{"formula": "wurtzite InP", "sg": "P6_3mc", "xc": "r2SCAN+D3(BJ)", "computed largest Eg near the Fermi energy [eV]": 1.180, "computed electronic gap between occupied and empty levels [eV]": 1.180, "experiment": "InP (P63mc): band gap 1.42 eV (nanostructure, 300 K, photoluminescence)"}
{"formula": "Hf3SnO8", "sg": "P2", "case": "V substituting for Hf (site 1 of 3), 1 in 6", "xc": "DD-RSH-CAM", "remark": "doubtful", "computed largest Eg near the Fermi energy [eV]": 5.425}
{"formula": "orthorhombic ordered Ga0.8Al0.2N", "sg": "Imm2", "case": "O substitutional on N (next to 4 Ga), 1/25 substitution", "xc": "HSE06", "computed largest Eg near the Fermi energy [eV]": 3.157, "computed electronic gap between occupied and empty levels [eV]": 0.000, "experiment": "Ga0.8Al0.2N (alloy, wurtzite, P63mc): band gap 3.88 eV (film, 295 K, optical transmission)"}
{"formula": "arsenopyrite-type IrN2", "xc": "HSE06", "computed largest Eg near the Fermi energy [eV]": 1.179, "computed electronic gap between occupied and empty levels [eV]": 1.179}
{"formula": "akimotoite (MgSiO3)", "sg": "R-3", "case": "Pt substituting for Mg, 1 in 8", "xc": "HSE06", "computed largest Eg near the Fermi energy [eV]": 3.258, "computed electronic gap between occupied and empty levels [eV]": 3.258, "net spin magnetisation per cell [Bohr magnetons]": 2, "largest local magnetic moment (spin contribution) [Bohr magnetons]": 1.315, "experiment": "undoped MgSiO3 (enstatite, Pbca): band gap 8.8 eV (300 K, normal-incidence specular reflectance)"}
{"formula": "NaBiHf2O6", "sg": "R3", "case": "N substituting for O (2-fold site), 1 in 18", "xc": "HLE16", "computed largest Eg near the Fermi energy [eV]": 2.651, "computed electronic gap between occupied and empty levels [eV]": 0.464}
{"formula": "monoclinic ordered Ga0.625Al0.375As0.5Sb0.5", "sg": "Cm", "xc": "r2SCAN0", "computed largest Eg near the Fermi energy [eV]": 1.696, "computed electronic gap between occupied and empty levels [eV]": 1.696}
{"formula": "HfZrO4", "sg": "I41md", "case": "neutral Zr vacancy, 48-atom cell", "xc": "DSH", "remark": "doubtful", "computed largest Eg near the Fermi energy [eV]": 3.821}